formula	symmetry	case	theory	V/N [Å^3/atom]	measured
Ta3W2Al3B	P63/mcm	-	PBE	15.2	-
delafossite CuGaO2	-	-	r²SCAN	10.9	volume = 11.32 Å³/atom (diffraction)
LuAgTe2	P21/m	-	r²SCAN+rVV10	29.4	-
hexagonal Mn2PtBe3	P6_3/mmc	-	r²SCAN	11.4	-
orthorhombic CsSbTeO6	Imma	-	r²SCAN+rVV10	14.8	-
rhombohedral Mg3SiO5	R-3	-	r²SCAN	12.2	-
HgSe	I4/m	-	r²SCAN	33.1	HgSe (F-43m): volume = 28.15 Å³/atom (diffraction)
Cs2RbCaF5	Pmm2	-	r²SCAN	22.3	-
hexagonal PbTa2O6	P6_3/mcm	-	r²SCAN	14.6	-
rhombohedral Cr5O12Cl3	R3	-	r²SCAN+rVV10	16.7	-
rhombohedral Ba2MnCl6	R-3	-	r²SCAN+U	27.3	-
orthorhombic Rb2Pt3Te4	Fmmm	-	r²SCAN	32.6	-
orthorhombic Li2PdO2	Immm	-	HSE06	10.3	volume = 10.41 Å³/atom (diffraction)
ice XI (H2O)	-	-	r²SCAN	10.1	volume = 10.72 Å³/atom (diffraction)
cubic ThTe	Fm-3m	-	PBE	31.5	ThTe (Pm-3m): volume = 28.27 Å³/atom (diffraction)
hexagonal Rb2NaMoCl6	P-6m2	-	r²SCAN	28.2	-
rhombohedral Ra2FeTiO6	R-3m	-	r²SCAN	14.0	-
Sr2Eu2Bi2O	I4/mmm	-	r²SCAN	30.6	-
tetragonal Li2BeH4	P-42c	-	r²SCAN	14.9	Li2BeH4 (P21/c): volume = 8.76 Å³/atom (293 K, diffraction)
monoclinic SrCo2AlO6	C2/m	-	r²SCAN	11.9	-
RbK3Pt2C4	P63mc	-	r²SCAN	24.3	-
orthorhombic YRe2SiC	Cmcm	-	PBE	15.7	-
orthorhombic TiOBr	Pmmn	-	PBE	20.8	volume = 18.77 Å³/atom (diffraction)
KTiIO6	P312	-	PBE	15.9	-
CsVMoBr6	P3m1	-	r²SCAN+U	36.5	-
ε-FeO(OH)	Pmn21	-	r²SCAN	8.3	volume = 8.19 Å³/atom (diffraction)
monoclinic Ba2AuP	P2_1/m	-	r²SCAN	38.3	-
SrPbO2	C2/c	-	r²SCAN	17.8	-
rhombohedral PSI3	R3m	-	optB86b-vdW	41.6	-
monoclinic AgCoPdCl6	Cm	-	r²SCAN+U	24.2	-
orthorhombic PrAcN2	Cmmm	-	r²SCAN	24.1	-
BaMgHgAs2	P3m1	no spin	r²SCAN+rVV10	26.9	-